compound & space group & system & method & remark & result & observed \\
\hline
Bi$_{3}$Tl$_{3}$Se$_{2}$STe$_{3}$ & #8 & - & r2SCAN & - & m$_{e}$* 0.14 m₀ & - \\
MgZnTe$_{2}$ & #122 & +0.5% biaxial strain in the (110) plane & mBJ & - & theoretical E$_{g}$ 2.83 eV & - \\
YScSn & P4/nmm & - & r2SCAN & - & D(E) averaged from about 0.2 eV below to about 0.2 eV above E$_{F}$ 0.727 states/eV per atom; direction-averaged Drude plasma frequency 2.239 eV; intraband plasma frequency ω$_{p}$ (E ∥ ab) 2.304 eV; intraband plasma energy for polarisation parallel to the c axis 2.103 eV; ⟨ρλ⟩ (orientational average) 30.12 10⁻¹⁶ Ω m²; in-plane ρλ product 28.64 10⁻¹⁶ Ω m² & - \\
CsRbV$_{2}$N$_{4}$ & #216 & - & HSE06 & without LO-TO splitting & top zone-centre optical mode 1094 1/cm & - \\
AgZn$_{2}$GaSe$_{4}$ & #121 & - & PET-OMat-S (machine-learned potential) & - & directionally averaged lattice thermal conductivity κ$_{L}$ at 300 K 2.952 W/m·K; lattice contribution to the thermal conductivity normal to the c axis at 300 K 3.001 W/m·K; c-axis lattice thermal conductivity at 300 K 2.853 W/m·K; isotopically pure lattice thermal conductivity κ$_{pure}$ at 300 K, averaged over x, y and z 2.982 W/m·K & - \\
YBiO$_{2}$Se & #63 & - & PBEsol & - & directionally averaged hole effective mass (harmonic mean) 0.574 m₀; Voigt–Reuss–Hill shear modulus 34.80 GPa; Young's modulus (Voigt–Reuss–Hill average) 91.85 GPa; maximum phonon frequency at Γ (simulation cell) 551.5 1/cm; excess enthalpy over a mechanical mixture of I4/mmm Bi$_{2}$O$_{2}$Se and I4/mmm Y$_{2}$O$_{2}$Se 16.34 meV/atom; ν (Hill average) 0.320 & - \\
AlBN2 & P3m1 & -0.5% biaxial strain in the (0001) plane & HSEsol & - & theoretical direct band gap 6.614 eV & - \\
Ga2AlN3 & P3m1 & +3% uniaxial strain along [0001], other dimensions held & LDA & - & theoretical direct band gap 2.075 eV & Ga2AlN3 (alloy, P63mc): band gap = 4.09 eV (film, photoluminescence peak) \\
Co$_{2}$Al$_{2}$PbSi & #74 & - & MACE-MPA-0 (machine-learned potential) & - & Voigt–Reuss–Hill shear modulus 52.41 GPa; Young's modulus (Voigt–Reuss–Hill average) 134.6 GPa; ν (Hill average) 0.284; isotropic aggregate V$_{P}$ 4.928 km s⁻¹; transverse sound velocity v$_{t}$ of the polycrystalline aggregate 2.707 km s⁻¹; Debye characteristic temperature from elastic data 358.4 K & - \\
Hf$_{2}$MoVN$_{2}$ & #6 & - & HSE06 & doubtful: it includes the strain energy of another functional's geometry & E$_{f}$ -0.93 eV/atom & - \\
Fe6PbSi & P4/mmm & - & PBEsol & - & frequency of the lowest Γ-point optical mode (negative values denote imaginary frequencies) 91.18 1/cm & - \\
BeZn$_{2}$Se$_{3}$ & #44 & - & r2SCAN & - & frequency of the lowest Γ-point optical mode (negative values denote imaginary frequencies) 74.00 1/cm; directionally averaged lattice thermal conductivity κ$_{L}$ at 300 K 17.02 W/m·K; isotopically pure lattice thermal conductivity κ$_{pure}$ at 300 K, averaged over x, y and z 18.34 W/m·K & - \\
InGaPAs & #160 & -3% biaxial strain in the (0001) plane & MS-B86bl & - & volume 23.7 Å³ per atom & - \\
CuBC4N4 & P-43m & +2.4% biaxial strain in the (111) plane & HISS & - & theoretical E$_{g}$ 5.41 eV & - \\
LaBiO3 & R-3 & - & HSE06 & - & theoretical E$_{g}$ 4.09 eV & - \\
Ni$_{4}$Ag & #71 & - & SevenNet-l3i5 (machine-learned potential) & doubtful: it relaxed to a cell whose proportions differ from the given one's by over 8% & volume 12.5 Å³ per atom & - \\
BaSr$_{2}$CaO$_{4}$ & #65 & - & PBEsol & - & frequency of the lowest Γ-point optical mode (negative values denote imaginary frequencies) 81.78 1/cm; ε$_{∞}$ (isotropic average) 4.044; direction-averaged n(0) 2.011 & - \\
Ir$_{2}$Bi$_{2}$SeS & #4 & - & PET-MAD-S 1.6 (machine-learned potential) & - & transverse sound velocity v$_{t}$ of the polycrystalline aggregate 2.509 km s⁻¹; Debye characteristic temperature from elastic data 302.7 K & - \\
Cu$_{3}$AgIn & #8 & at 10 GPa & r2SCAN & - & frequency of the lowest Γ-point optical mode (negative values denote imaginary frequencies) 113.0 1/cm & - \\
MAX-phase Nb$_{2}$GaC & - & - & r2SCAN & - & volume 14.4 Å³ per atom & - \\
TiPd$_{2}$O$_{6}$ & #162 & - & PBEsol & - & E$_{f}$ -1.26 eV/atom & - \\
TaWGe & P4/nmm & on the lattice of TaVGe & PBEsol & - & theoretical E$_{g}$ 0.00 eV & - \\
Pt$_{3}$MgO$_{6}$ & #65 & - & r2SCAN+rVV10 & doubtful: it includes the strain energy of another functional's geometry & E$_{f}$ -1.17 eV/atom & - \\
Cd2SSe & I41/amd & - & HISS & - & volume 21.4 Å³ per atom & - \\
Mg$_{2}$HgZn$_{2}$S$_{5}$ & #119 & at 1.5 GPa & HSE06 & - & theoretical E$_{g}$ 2.63 eV & - \\
Au3AgZn4 & R-3m & +3.38% shear strain between [0001] and [11-20] & BLYP & - & D(E) averaged from about 0.2 eV below to about 0.2 eV above E$_{F}$ 0.239 states/eV per atom & - \\
PbZn$_{3}$Se$_{2}$Te$_{2}$ & #38 & on the lattice of PbCd3Se2Te2 & evGW0@r2SCAN & - & theoretical direct band gap 1.734 eV & - \\
Mo$_{6}$RuAl & #200 & - & PBEsol & doubtful & electron-phonon coupling constant λ 2.126; conduction-electron mean free path at 300 K 0.861 nm & - \\
monoclinic Ca6SSeTe4 & C2/m & - & PBEsol & - & directionally averaged hole effective mass (harmonic mean) 0.337 m₀; Voigt–Reuss–Hill shear modulus 28.66 GPa; Young's modulus (Voigt–Reuss–Hill average) 70.89 GPa; ν (Hill average) 0.237; isotropic aggregate V$_{P}$ 4.460 km s⁻¹ & - \\
SrLiO$_{2}$ & #123 & on the lattice of SrAgO2 & HSEsol+SOC & - & theoretical E$_{g}$ 0.00 eV & - \\
PdSb$_{2}$ & #58 & -1.2% uniaxial strain along [010] & PET-OMAD-S (machine-learned potential) & - & volume 23.3 Å³ per atom & unstrained PdSb2 (Pa-3): volume = 22.51 Å³/atom (diffraction) \\
AgSc$_{4}$Zr & #123 & on the lattice of MgSc4Zr & optB88-vdW & - & D(E) averaged from about 0.2 eV below to about 0.2 eV above E$_{F}$ 1.630 states/eV per atom & - \\